Computed values

Compound	Symmetry	System	expt.	Method	Remark	Result
Cs2Ag2HfSe3S	P1	-	-	hybrid DFT (HSE06)	-	highest Γ-point phonon frequency of the simulation cell 356.2 cm-1; energy relative to the composition-weighted average of Cs2Ag2HfSe4 and Cs2Ag2HfS4 in their C222 forms 0.310 meV/atom
In5AlAs3Bi3	P3m1	uniaxial ε_[11-20] = -3%, ε⊥ = 0	-	PET-OMat-S+D3(BJ) (machine-learned potential)	without LO-TO splitting	highest phonon wavenumber at q = 0 (without LO–TO splitting) 349 cm-1
Nb4V	R-3m	using the VMo4 cell parameters	-	BLYP	-	electronic density of states near the Fermi level (within about 0.2 eV) 1.515 states/eV per atom
Ca3SiS	Imma	-	-	hybrid DFT (HSE06)	-	theoretical energy gap 1.09 eV
TaLaBa2O6	R-3	-	TaLaBa2O6 (phase not stated): static permittivity = 37.1 (ceramic, microwave frequency)	r2SCAN+D3(BJ)-ATM	-	static k value 42.6
Li6Br2ICl3	P1	-	-	DFT-PBEsol	-	modulus of rigidity (Hill average) 6.87 GPa; VRH Young's modulus 18.65 GPa; highest Γ-point phonon frequency of the simulation cell 383.6 cm-1; energy relative to the composition-weighted average of Li3BrI2 and Li3BrCl2 in their Imm2 forms 7.932 meV/atom; ν (Hill average) 0.358; polycrystalline longitudinal elastic wave velocity vl 3.468 km s⁻¹
AgCo2Sc	P4/mmm	-	-	HSE12s	-	electronic density of states near the Fermi level (within about 0.2 eV) 0.451 states/eV per atom; spin polarisation near the Fermi level -18.65 %; largest local spin magnetic moment μ_spin 1.869 Bohr magnetons
Ta4Nb3	R-3m	-	-	DFT (LDA)	-	volume 17.2 Å3/atom
KRbS5	Cm	at a pressure of 4.5 GPa	-	DFT-PBEsol	doubtful	static k value 7.2
Cu2MnSbS4	I-42m	-	-	DFT-PBEsol	-	ΔHf -0.30 eV atom⁻¹
Rb4I3BrF4	Amm2	-	-	SCAN+rVV10	-	theoretical energy gap 1.83 eV
Bi4As2Se3	P-3m1	-	-	rVV10	-	bulk modulus B 44 GPa
ZnAgAu2	C2/m	-	-	SevenNet-0 (machine-learned potential)	doubtful: it relaxed to a cell whose proportions differ from the given one's by over 8%; without LO-TO splitting	highest phonon wavenumber at q = 0 (without LO–TO splitting) 143 cm-1
cubic cesium cadmium trichloride	Pm-3m	-	CsCdCl3 (6-layer polytype, P63/mmc): formation enthalpy = -873 kJ/mol, or -1.81 eV/atom (powder, 298.1 K, solution calorimetry)	MS-PBEl	-	ΔHf -1.47 eV atom⁻¹
Ag4Pt4Pd	I4/mmm	-	-	MACE-MPA-0 (machine-learned potential)	-	bulk modulus B 144 GPa
Sr3GeN3	R-3	-	-	HLE17	-	harmonic mean of the directional hole effective masses 1.028 m_0
SrB2PtO6	R-3	biaxial ε∥ = +3%, (11-20) plane	-	DFT-PBEsol	-	minimum optical phonon frequency ω_min at the Γ point (imaginary modes negative) 101.2 cm-1; average high-frequency dielectric constant 4.519; mean long-wavelength refractive index 2.126
BaLa2O4	Fd-3m	-	-	hybrid DFT (HSE06)	-	theoretical minimum direct band gap 4.858 eV; harmonic mean of the directional hole effective masses 1.230 m_0; modulus of rigidity (Hill average) 31.14 GPa; VRH Young's modulus 84.13 GPa; elastic constant C11 122.0 GPa; elastic constant C12 79.95 GPa
GaSc2N3	I4/mmm	-	-	DFT (r2SCAN)	-	theoretical energy gap 0.84 eV
AgKH3	I4/mmm	-	-	MS2	-	theoretical energy gap 1.00 eV
Mg2GeSe4	Fd-3m	at a pressure of 4.5 GPa	Mg2GeSe4 (orthorhombic, Pnma) at ambient pressure: band gap = 2.02 eV (single crystal)	hybrid DFT (HSE06)	-	theoretical minimum direct band gap 0.328 eV
SrCu2SiS4	I-42m	-	SrCu2SiS4 (phase not stated): density = 3.825 g/cm³ (X-ray density, trigonal)	DFT (r2SCAN)	-	a 6.208 Å; cell length c 8.194 Å; D_calc 3.902 g/cc; ⟨dNN⟩ 2.294 Å; shortest bond length from S to its first coordination sphere 2.126 Å; longest S–X distance (X = first-shell neighbor) 2.382 Å
InAl2RhMg2	C2/m	-	-	DFT-PBEsol	doubtful: the cell and its end members may not have kept one structure	energy relative to the composition-weighted average of Mg2RhAl3 and Mg2RhIn3 in their R-3m forms 19.47 meV/atom
SnGeTe4	P-42c	-	-	PET-OMat-S (machine-learned potential)	without LO-TO splitting	highest phonon wavenumber at q = 0 (without LO–TO splitting) 238 cm-1